mBEEF run on Pb2Zr3HfAs2 [P-3m1, No. 164], P-3m1 atomic arrangement with 0% mixed pairs (remark: doubtful: it includes the strain energy of another functional's geometry) finished: ΔE relative to the P3m1 configuration = 1.133 meV atom⁻¹
TM run on Hg2Cd3Se4Te [Imm2, No. 44] finished: formation energy from the elements = -0.32 eV atom⁻¹
HSE06 run on MnBr2 [P4/nbm] finished: magnetic moment per atom = 0.00 μB per atom
PET-MAD-S 1.6 (machine-learned potential) run on Hf2TaSi2Ge [Cmmm] finished: volume = 17.1 Å^3/atom
rev-vdW-DF2 run on Zn2SnC2 [Imm2] finished: volume = 15.7 Å^3/atom
GGA-PBEsol run on RhLa3Se2 [I4/mmm, No. 139] finished: computed electronic band gap = 0.00 eV
SevenNet-0 (machine-learned potential) run on Pb2AgCu3Te6 [P1, No. 1], [001] axis strained uniaxially by -1.5% finished: E(ε) − E(0) = 0.120 meV atom⁻¹, uniaxial stress σ (positive in tension) = -0.112 GPa
SCAN run on rutile WO2 [P42/mnm], at 4.5 GPa finished: DOS within ~0.2 eV of EF = 0.272 states/eV per atom
MS-PBEl run on AlV3 [Cmcm, No. 63] finished: volume = 13.8 Å^3/atom
rVV10 run on C4H8N2S2 [C2/c], at 2 GPa finished: electron effective mass m* = 0.93 m0
MACE-MPA-0 (machine-learned potential) run on Cs2NaScCl6 [P4/mmm], P4/mmm order with 67% unlike pairs finished: ΔE relative to the Fm-3m configuration = 41.56 meV atom⁻¹
r²SCAN run on InCa5 [C2/m, No. 12] finished: mean bond length between the In site and its 8 nearest neighbours = 3.385 Å
M08-SO run on PbV2O6 [Pmma] finished: computed electronic band gap = 3.88 eV; vs experiment: PbV2O6 (Pnma): band gap 2.6 eV
r²SCAN run on Zn2Cd3Se2Te3 [R3m, No. 160] finished: formation energy from the elements = -0.63 eV atom⁻¹
r²SCAN run on CoIrV6 [I4/mmm, No. 139] finished: D_calc = 8.863 g/cc, average nearest-neighbor distance = 2.559 Å, length of lattice vector a = 4.191 Å, lattice constant c = 11.88 Å, mean radius of the first coordination shell around the vanadium site = 2.721 Å
GGA-PBEsol run on PdCo3Fe4B4 [Amm2, No. 38], +3.6% [100]/[010] shear strain finished: magnetic moment per atom = 0.82 μB per atom
PET-MAD-S 1.6+D3(BJ) (machine-learned potential) run on BiAs2Te3 [P-3m1], +1.2% shear strain between [1-100] and [0001] finished: E(ε) − E(0) = 0.312 meV atom⁻¹, shear stress τ = 0.302 GPa
r²SCAN run on MoVTi2C4 [C2/m, No. 12] finished: bulk elastic modulus = 300 GPa
r²SCAN run on Hf4AgIn3 [I4/mmm], +3% biaxial strain in the (100) plane, other dimensions held finished: DOS within ~0.2 eV of EF = 0.729 states/eV per atom, avg. in-plane stress (+ = tension) = 6.369 GPa
r2SCAN+rVV10 run on Nb2FeS6 [Cm, No. 8], [010] axis strained uniaxially by -0.8% (remark: doubtful) finished: electron effective mass m* = 0.98 m0
GGA-PBEsol run on Pb7Ir2Ca [I4/mmm, No. 139] finished: bulk elastic modulus = 68 GPa
PET-OMAD-S (machine-learned potential) run on B5Al2As3Sb4 [R3m, No. 160] finished: formation energy from the elements = 0.32 eV atom⁻¹
SevenNet-0 (machine-learned potential) run on SnAuP [C2, No. 5] (remark: doubtful: it relaxed to a cell whose proportions differ from the given one's by over 8%) finished: min. optical phonon freq. at Γ (imag. as negative) = 33.76 1/cm
PET-OMat-S (machine-learned potential) run on HfMnRhIr [P-42m] finished: volume = 15.8 Å^3/atom